DFT results

Q: What does r2SCAN meta-GGA give for manganese cobalt nickel germanide (Mn$_3$Co$_7$Ni$_2$Ge$_4$) (R$\bar{3}$m)?
A: The mean atomic volume is 11.6 Å^3/atom.

Task: estimate the HSE06 hybrid DFT result for rubidium gold iodide (RbAuI$_4$) (P2$_1$/c).
Answer: mean atomic volume 45.3 Å^3/atom

Task: estimate the DFT (PBE) result for lutetium tungsten oxide (Lu$_2$WO$_6$) (P4$_2$/mnm).
Answer: mean atomic volume 13.3 Å^3/atom
Experiment gives Lu2WO6 (P2/c) a volume of 11.96 Å³/atom (300 K, diffraction).

Q: What does r2SCAN+U+rVV10 give for MnCl3 (C2/c)?
A: The mean atomic volume is 21.6 Å^3/atom.

Task: estimate the r2SCAN meta-GGA result for TiO2 (Pbcn).
Answer: mean atomic volume 10.3 Å^3/atom
Experimentally, TiO2 (P42/mnm) has a volume of 10.41 Å³/atom (diffraction).

Task: estimate the DFT (PBE) result for Rb4SnO4 (P-1).
Answer: mean atomic volume 23.7 Å^3/atom
In the lab, Rb4SnO4 (P-1) shows a volume of 22.45 Å³/atom (293 K, diffraction).

Task: estimate the r2SCAN meta-GGA result for Cu$_2$Cd Laves phase (P6$_3$/mmc).
Answer: mean atomic volume 14.3 Å^3/atom

Q: What does r2SCAN meta-GGA give for LiCu$_3$SiS$_4$ (P$\bar{4}$3m)?
A: The mean atomic volume is 16.1 Å^3/atom.

Task: estimate the r2SCAN+rVV10 result for potassium strontium uranium oxide (K$_4$SrU$_3$O$_{12}$) (Im$\bar{3}$m).
Answer: mean atomic volume 16.3 Å^3/atom
When it is measured, the volume is 16.23 Å³/atom (diffraction).

Task: estimate the HSE06 hybrid DFT result for lanthanum scandium oxide (La$_3$ScO$_6$) (R$\bar{3}$).
Answer: mean atomic volume 16.4 Å^3/atom

Q: What does r2SCAN+rVV10 give for Ag5AsSe4I2 (Amm2)?
A: The mean atomic volume is 26.1 Å^3/atom.

Task: estimate the DFT (PBE) result for HoAu (Pm-3m).
Answer: mean atomic volume 23.0 Å^3/atom
Experimentally, it has a volume of 22.20 Å³/atom (diffraction).

Task: estimate the r2SCAN meta-GGA result for the Lu-Rh-In compound Lu$_2$RhIn$_8$ (P4/mmm).
Answer: mean atomic volume 22.8 Å^3/atom

Task: estimate the DFT (PBE) result for alpha-Zr$_2$N$_2$S.
Answer: mean atomic volume 14.7 Å^3/atom
Experiment gives it a volume of 14.43 Å³/atom (diffraction).

Task: estimate the DFT (PBE) result for GaBO$_3$ (C2/c).
Answer: mean atomic volume 8.4 Å^3/atom
Experiment gives GaBO3 (R-3c) a volume of 8.53 Å³/atom (100 K, diffraction).

Task: estimate the DFT (PBE) result for V$_2$SiB$_2$ (Pmmn) (no spin).
Answer: mean atomic volume 9.7 Å^3/atom

Task: estimate the r2SCAN+rVV10 result for AgBaScSe3 (Cmcm).
Answer: mean atomic volume 25.1 Å^3/atom

Task: estimate the r2SCAN meta-GGA result for calcium nickel silicide (CaNi$_4$Si$_2$) (I4/mcm).
Answer: mean atomic volume 13.3 Å^3/atom

Q: What does r2SCAN+U give for barium cobalt oxide (Ba$_2$Co$_2$O$_5$) (Pba2)?
A: The mean atomic volume is 16.1 Å^3/atom.

Q: What does r2SCAN meta-GGA give for strontium chromium oxide (SrCr$_2$O$_7$) (P4$_2$/nmc)?
A: The mean atomic volume is 14.9 Å^3/atom.
Measurements on it find a volume of 14.85 Å³/atom (diffraction).

Q: What does r2SCAN meta-GGA give for K2GaAlTe4 (I-4)?
A: The mean atomic volume is 36.3 Å^3/atom.

Q: What does HSEsol give for BeGaBS$_4$ (I222)?
A: The mean atomic volume is 18.8 Å^3/atom.

Task: estimate the DFT (PBE) result for LiIrSn4 (I422).
Answer: mean atomic volume 20.8 Å^3/atom
Experiment gives LiIrSn4 (I4/mcm) a volume of 20.21 Å³/atom (diffraction).

Task: estimate the r2SCAN meta-GGA result for BaMg(CO3)2 (R-3c) (no spin).
Answer: mean atomic volume 12.2 Å^3/atom
When BaMg(CO3)2 (R32) is measured, the volume is 12.19 Å³/atom (diffraction).